Si (space group Ia-3) by WC (remark: without LO-TO splitting) -> highest zone-center phonon 455 cm-1 [experiment: Si (Fd-3m): highest zone-centre phonon = 520 cm⁻¹ (Raman scattering)]
bismuth manganese aluminum oxide Bi<sub>2</sub>MnAlO<sub>6</sub> (space group I4/m) by MACE-MPA-0 (machine-learned potential) (remark: without LO-TO splitting) -> highest zone-center phonon 648 cm-1
Ga2AlAs3 (space group Imm2), +1.6% biaxial strain in the (001) plane, other dimensions held by DFT-PBEsol (remark: without LO-TO splitting) -> highest zone-center phonon 341 cm-1
nickel molybdenum silicide Ni<sub>6</sub>MoSi<sub>6</sub> (space group P6/mmm), -1.2% biaxial strain in the (0001) plane by DFT-PBE (remark: without LO-TO splitting) -> highest zone-center phonon 470 cm-1
Ta2W3MoN6 (space group Amm2) by PET-MAD-S 1.6 (machine-learned potential) (remark: without LO-TO splitting) -> highest zone-center phonon 520 cm-1
indium bismuth sulfide InBiS<sub>2</sub> (space group P3m1) by DFT-PBE (remark: without LO-TO splitting) -> highest zone-center phonon 288 cm-1
Ti<sub>2</sub>CSe<sub>2</sub> (space group I4/mmm) by rVV10 (remark: without LO-TO splitting) -> highest zone-center phonon 512 cm-1
lithium sodium antimonide Li<sub>2</sub>NaSb (space group Fm-3m), on the lattice of Li2NaBi by DFT-PBEsol (remark: without LO-TO splitting) -> highest zone-center phonon 275 cm-1
strontium tin titanium oxide Sr<sub>2</sub>SnTiO<sub>6</sub> (space group Pmm2) by DFT-PBE (remark: without LO-TO splitting) -> highest zone-center phonon 731 cm-1
tantalum tungsten silicide TaWSi<sub>4</sub> (space group Cmmm) by DFT-r2SCAN (remark: without LO-TO splitting) -> highest zone-center phonon 409 cm-1
ScBi2AlO6 (space group R3) by SevenNet-0 (machine-learned potential) (remark: without LO-TO splitting) -> highest zone-center phonon 670 cm-1
rhombohedral bismuth (space group R-3m) by DFT-PBE (remark: without LO-TO splitting) -> highest zone-center phonon 101 cm-1 [experiment: highest zone-centre phonon = 100 cm⁻¹ (rhombohedral, inelastic neutron scattering)]
MgGeN<sub>2</sub> (magnesium germanium nitride) (space group P3m1), +1% biaxial strain in the (0001) plane, other dimensions held by PET-MAD-S 1.6 (machine-learned potential) (remark: without LO-TO splitting) -> highest zone-center phonon 837 cm-1
α-quartz silicon dioxide, +2.25% biaxial strain in the (0001) plane by DFT-PBEsol (remark: without LO-TO splitting) -> highest zone-center phonon 1148 cm-1 [experiment: unstrained SiO2 (P3221): highest zone-centre phonon = 1157 cm⁻¹ (1.5 K, infrared reflectivity fit)]
CsCl-type ThBi, on the lattice of ThSb by DFT-r2SCAN (remark: without LO-TO splitting) -> highest zone-center phonon 110 cm-1
intermetallic Al<sub>2</sub>TaCo<sub>3</sub> (space group Cm) by PET-OMat-S (machine-learned potential) (remark: without LO-TO splitting) -> highest zone-center phonon 401 cm-1
intermetallic Li<sub>6</sub>CdTl<sub>5</sub> (space group P3m1) by SevenNet-0 (machine-learned potential) (remark: without LO-TO splitting) -> highest zone-center phonon 269 cm-1
B<sub>2</sub>NP (space group P-6m2) by GFN1-xTB (tight binding) (remark: doubtful: it relaxed to a cell whose proportions differ from the given one's by over 8%; without LO-TO splitting) -> highest zone-center phonon 1357 cm-1
In2PSb (space group P3m1) by DFT-PBE (remark: without LO-TO splitting) -> highest zone-center phonon 279 cm-1
rocksalt hafnium mononitride (space group Fm-3m) by DFT-r2SCAN (remark: without LO-TO splitting) -> highest zone-center phonon 499 cm-1
scandium aluminum gallium nitride ScAlGaN<sub>3</sub> (space group P3m1) by PET-OMAD-S (machine-learned potential) (remark: without LO-TO splitting) -> highest zone-center phonon 703 cm-1
B2 CoAl (space group Pm-3m) by PET-OMat-S (machine-learned potential) (remark: without LO-TO splitting) -> highest zone-center phonon 326 cm-1
LuPb<sub>2</sub>AsSe<sub>6</sub> (space group P4/mmm) by SevenNet-0 (machine-learned potential) (remark: without LO-TO splitting) -> highest zone-center phonon 223 cm-1
sphalerite zinc telluride by DFT-PBE (remark: without LO-TO splitting) -> highest zone-center phonon 168 cm-1 [experiment: highest zone-centre phonon = 176.8 cm⁻¹ (inelastic neutron scattering at room temperature)]
indium aluminum selenide InAlSe<sub>3</sub> (space group Cm) by PBE+D3(BJ) (remark: without LO-TO splitting) -> highest zone-center phonon 362 cm-1
rock-salt GaN (space group Fm-3m) by DFT-r2SCAN (remark: without LO-TO splitting) -> highest zone-center phonon 264 cm-1 [experiment: GaN (F-43m): highest zone-centre phonon = 552 cm⁻¹]
HfSiTe (hafnium silicon telluride) (space group P4/nmm) by DFT-PBEsol (remark: without LO-TO splitting) -> highest zone-center phonon 323 cm-1
vanadium aluminum arsenide V<sub>6</sub>AlAs (space group Pm-3) by SevenNet-l3i5 (machine-learned potential) (remark: without LO-TO splitting) -> highest zone-center phonon 343 cm-1
intermetallic Fe<sub>2</sub>CoMn (space group P4/mmm) by DFT-PBEsol (remark: without LO-TO splitting) -> highest zone-center phonon 231 cm-1
half-Heusler MgCuBi (space group F-43m), +2.25% biaxial strain in the (110) plane by PET-OMAD-S (machine-learned potential) (remark: without LO-TO splitting) -> highest zone-center phonon 189 cm-1
PbF2 (space group Fm-3m) by DFT-PBE (remark: without LO-TO splitting) -> highest zone-center phonon 240 cm-1 [experiment: highest zone-centre phonon = 257 cm⁻¹ (300 K, Raman scattering)]
Cd<sub>2</sub>PI (space group R3m) by PET-OMat-S+D3(BJ) (machine-learned potential) (remark: without LO-TO splitting) -> highest zone-center phonon 305 cm-1